Computed values

Zn₂PI, 2D sheet, using the Zn₂PBr cell parameters; PBEsol+D3(BJ); calculated direct gap Eg,dir: 1.527 eV
trigonal ordered Mg₀.₅Zn₀.₅O (P3m1); GW (G0W0@PBE); calculated direct gap Eg,dir: 3.562 eV; vs measured: Mg0.5Zn0.5O (alloy, P63mc): band gap = 4.5 eV (film)
SnHfO3 (I4/m); HSE06@PBE; calculated direct gap Eg,dir: 2.413 eV
orthorhombic Ga₅AlP₆ (C222), +1.2% (001) biaxial strain; GLLB-SC; calculated direct gap Eg,dir: 2.447 eV
TiO2 (Fd-3m); PBE+U; calculated direct gap Eg,dir: 3.515 eV; vs measured: TiO2 (anatase, I41/amd): smallest direct gap = 3.5 eV
half-Heusler ScAuSn (F4̄3m); GW (G0W0@PBEsol); calculated direct gap Eg,dir: 1.449 eV
hexagonal MgSiN₂ (P6̄m2); LDA; calculated direct gap Eg,dir: 0.519 eV; vs measured: MgSiN2 (Pna21): smallest direct gap = 6.35 eV (film, optical transmittance)
tetragonal ordered PbTi₀.₅Hf₀.₅O₃ (P4/mmm); BLYP; calculated direct gap Eg,dir: 2.439 eV
rhombohedral B₆P (R3̄m); GGA-PBEsol; calculated direct gap Eg,dir: 2.422 eV
tetragonal ordered BaTi₀.₅Zr₀.₅O₃ (P4/mmm), using the Pb₂TiZrO₆ cell parameters; r²SCANh; calculated direct gap Eg,dir: 3.646 eV
rhombohedral ordered In₀.₆Ga₀.₂Al₀.₂N (R3m); GGA-PBEsol; calculated direct gap Eg,dir: 0.225 eV
monoclinic Ti₃SiO₈ (P2/m); HSE; calculated direct gap Eg,dir: 3.090 eV
Ga8Se7S (P3m1); LDA; calculated direct gap Eg,dir: 0.742 eV
LuTaS₂Se₂, 2D sheet; HSE03; calculated direct gap Eg,dir: 0.290 eV
CaSrZr2O6 (P4/mmm); HSE06@PBE; calculated direct gap Eg,dir: 5.620 eV
trigonal ordered In₀.₅Al₀.₅P (P3m1), (112̄0) biaxial strain, ε∥ = +2%, ε⊥ = 0; GGA-PBE; calculated direct gap Eg,dir: 1.301 eV; vs measured: In0.5Al0.5P (zincblende random alloy, F-43m): smallest direct gap = 2.6 eV (film, low-temperature optical absorption)
orthorhombic ZnSiO₃ (Imm2), relaxed from the Cm phase; vdW-DF2; calculated direct gap Eg,dir: 2.791 eV
CsGaO2 (Fd-3m); LDA; calculated direct gap Eg,dir: 2.807 eV
monoclinic SiO₂ (C2), under +2.4% shear between [100] and [010]; PBE0@PBE; calculated direct gap Eg,dir: 8.306 eV; vs measured: unstrained SiO2 (P42/mnm): optical gap = 8.75 eV (single crystal, 290 K, optical absorption threshold)
orthorhombic ScInAlN₃ (Imm2); LDA; calculated direct gap Eg,dir: 1.841 eV
rhombohedral ordered K₀.₅Li₀.₅TaO₃ (R32); GGA-PBEsol; calculated direct gap Eg,dir: 2.514 eV
2H-CuAlO₂ (P6₃/mmc), uniaxial [0001] strain of -4.5%, laterally clamped; HSE; calculated direct gap Eg,dir: 3.949 eV
trigonal ordered Cd₀.₅Zn₀.₅S₀.₅Se₀.₅ (P3m1), +1% (0001) biaxial strain; PBE+SOC; calculated direct gap Eg,dir: 0.988 eV; vs measured: Cd0.5Zn0.5S0.5Se0.5 (wurtzite, P63mc): band gap = 2.43 eV (film, 300 K, optical transmission)
InGaSeTe (R3m); B3LYP (remark: doubtful: the step to a band edge, which was taken from another method's bands, may not hold here); calculated direct gap Eg,dir: 0.741 eV
rhombohedral ordered LiTa₀.₅Nb₀.₅O₃ (R3), (0001) biaxial strain, ε∥ = +1.5%, ε⊥ = 0; HSE06@PBE; calculated direct gap Eg,dir: 5.415 eV
trigonal ordered Hg₀.₅Zn₀.₅Se (P3m1), -0.5% (0001) biaxial strain; r²SCAN (remark: doubtful: the gap is so narrow that the bands may be crossed or inverted); calculated direct gap Eg,dir: 0.063 eV
LaTaO4 (Cmc21); GGA-PBEsol; calculated direct gap Eg,dir: 3.423 eV
rhombohedral BiSbSeTe₂ (R3m), +1.2% (0001) biaxial strain; r²SCAN+D4; calculated direct gap Eg,dir: 0.151 eV
natisite-type Li₂TiSiO₅, -0.75% (001) biaxial strain; HSEsol; calculated direct gap Eg,dir: 5.545 eV
monoclinic InP₃O₉ (Cc); GGA-PBE; calculated direct gap Eg,dir: 4.374 eV
monoclinic ordered Al₀.₂₅Ga₀.₇₅N (Pm); RPBE; calculated direct gap Eg,dir: 2.200 eV; vs measured: Al0.25Ga0.75N (alloy, P63mc): band gap = 3.95 eV (film, 106 nm, 300 K, spectroscopic ellipsometry)
tetragonal ordered Ba₀.₅Sr₀.₅TiO₃ (P4/mmm); GLLB-SC; calculated direct gap Eg,dir: 4.032 eV; vs measured: Ba0.5Sr0.5TiO3 (alloy, Pm-3m): smallest direct gap = 3.96 eV (film, optical transmittance)